## La8Sc7AlO24 (P-1, #2), (201) slab
r2SCAN meta-GGA results
VBM depth below vacuum: 5.96 eV

## InAlSe3 (P61, #169)
r2SCAN+rVV10 results
total magnetic moment per atom: 0.00 μB per atom

## ordered Mg0.5Cd0.5GeP2 (I-4, #82)
the study of doping limits (r2SCAN, against HSE06's band edges) results
depth of the n-type pinning level below the bottom of the conduction band: 0.43 eV
VBM-referenced Fermi energy at the hole-doping limit: 0.30 eV
lesser of the p-type doping limit above EV and the n-type doping limit below EC: 0.30 eV

## SrGd2O4 (Pnma, #62)
r2SCAN+rVV10 results
elongation of the equilibrium crystal habit: 1.1
ECS flatness: 1.14
largest {hkl} Wulff area fraction: 27 %
area-averaged γ of the equilibrium crystal shape (ECS): 1.316 J m-2
formation energy E_f of 5 nm NPs: -3.419 eV atom⁻¹
particle sphericity from the Wulff construction: 0.94

## ZrAl4C4 (P-3m1, #164), dilute-limit N incorporation
DFT (PBEsol) results
E_sol(N_C): -3.41 eV
E_sol(N_C) at the solubility limit: -0.64 eV
change in supercell volume on replacing one carbon atom with nitrogen: -3.4 Å^3

## HfTiZnN (P63mc, #186)
r2SCAN meta-GGA results
total magnetic moment per atom: 0.00 μB per atom

## LaRu4B4 (P42/n, #86), (110) slab
r2SCAN meta-GGA results
workfunction: 2.77 eV

## SrLaPt (Pnma, #62)
r2SCAN+rVV10 results
shear modulus: 16 GPa
Young's modulus E: 43 GPa

## α-AgGaO2 (R-3m)
r2SCAN+U results
total magnetic moment per atom: 0.00 μB per atom

## Y2N (R-3m, #166), (0001) slab
r2SCAN meta-GGA results
surface formation energy: 0.95 J m-2

## YPd3Al2 (P63/mmc)
r2SCAN+rVV10, harmonic results
lowest optical phonon frequency ω_opt(Γ) in r2SCAN (< 0 if imaginary): 67 cm⁻¹
highest zone-centre mode frequency from r²SCAN, neglecting LO–TO splitting: 297 cm⁻¹
lowest r2SCAN phonon frequency at zone-boundary points q = G/2 (negative if imaginary): 36 cm⁻¹
r2SCAN imaginary soft-mode frequency (most negative value, 0 if none): 0 cm⁻¹
maximum phonon frequency (r2SCAN): 307 cm⁻¹
average phonon frequency ⟨ω⟩ calculated with r2SCAN: 176 cm⁻¹

## MgCu2Ga3 (Immm, #71)
r2SCAN meta-GGA results
shear modulus: 36 GPa
Young's modulus E: 96 GPa

## CaCu6O6F2 (R-3m, #166)
r2SCAN meta-GGA results
cell volume per atom: 13.4 Å³ per atom

## Cd2P2Se6 (R-3, #148)
vdW-DF-cx results
density: 5.23 g cm⁻³
decomposition energy (negative if stable): -57 meV per atom
lab value: density = 5.12 g/cm³ (rhombohedral, experimental)

## BiScS3 (P21/m, #11), (10-1) slab
the study of adsorption in HSE06+D4 (starting from r2SCAN+rVV10's structures) results
E_ads(O) from HSE06+D4: 1.37 eV
E_ads(S) from HSE06+D4: 0.18 eV
difference in adsorption energies ΔE_ads(O) − ΔE_ads(S) from D4-corrected HSE06: 1.19 eV

## Tb3NS3 (Pnma, #62), start: r²SCAN
G0W0@r2SCAN results
remark: 4f levels left out
lowest direct QP gap from one-shot GW starting from r2SCAN: 2.69 eV
smallest vertical gap minus band gap by single-shot GW on r2SCAN orbitals: 0.00 eV

## Ni6ZnGa8 (R-3, #148)
r2SCAN meta-GGA results
formation energy from the elements: -0.40 eV atom⁻¹

## ordered Cd0.25Zn0.75Se (P-43m, #215)
r2SCAN+rVV10 results
elongation of the equilibrium crystal habit: 1
ECS flatness: 1
largest {hkl} Wulff area fraction: 96 %
area-averaged γ of the equilibrium crystal shape (ECS): 0.53 J m-2
formation energy E_f of 5 nm NPs: -0.687 eV atom⁻¹
particle sphericity from the Wulff construction: 0.916

## NbW (Cmmm, #65)
r2SCAN meta-GGA results
cell volume per atom: 16.7 Å³ per atom

## ZnMnGeO4 (Pnma, #62)
r2SCAN+U+rVV10 results
density: 5.24 g cm⁻³
decomposition energy (negative if stable): 32 meV per atom

## La2Ni9Al (Cmmm, #65)
r2SCAN meta-GGA results
shear modulus: 59 GPa
Young's modulus E: 155 GPa
lab value: La2Ni9Al (alloy, P6/mmm): shear modulus = 57.87 GPa (0 K, resonant ultrasound); LaNi4.5Al0.5 (alloy, P6/mmm): Young's modulus = 151.2 GPa (0 K, resonant ultrasound)

## Ga7Te10 (R32, #155), (21-31) slab
r2SCAN+rVV10 results
remark: perhaps lowered by a distortion
surface formation energy: 0.49 J m-2

## Hf2Al (I4/mcm, #140), (312) slab
r2SCAN meta-GGA results
workfunction: 4.06 eV

## Ni4Ga3Si (R3, #146), neutral nickel vacancy defect
r2SCAN meta-GGA results
change in net magnetic moment per vacancy: 0.00 Bohr magnetons

## Cr2VTe4 (C2/m, #12)
r2SCAN meta-GGA results
cell volume per atom: 25.1 Å³ per atom

## Rh2In3 (P-3m1, #164)
r2SCAN meta-GGA results
cell volume per atom: 19.2 Å³ per atom

## VCoSi (Pnma, #62)
r2SCAN meta-GGA results
total magnetic moment per atom: 0.00 μB per atom

## NiPdGe2 (Pmc21), (111) surface, no spin
r2SCAN meta-GGA results
surface formation energy: 1.26 J m-2

## Rb2ErCl5 (Pnma, #62)
r2SCAN+rVV10 results
hole polaron level above the VBM: 2.97 eV
EST (hole): 1.15 eV
hole hopping activation energy Ea: 0.253 eV

## Sc8In7HfF48 (R-3, #148)
r2SCAN meta-GGA results
cell volume per atom: 15.5 Å³ per atom

## Sn7WO16 (Immm)
r2SCANh results
remark: the magnetic order is undecided
total magnetic moment per atom: 0.00 μB per atom

## CeHf7O16 (P1, #1)
HSE06 hybrid DFT results
formation energy from the elements: -3.57 eV atom⁻¹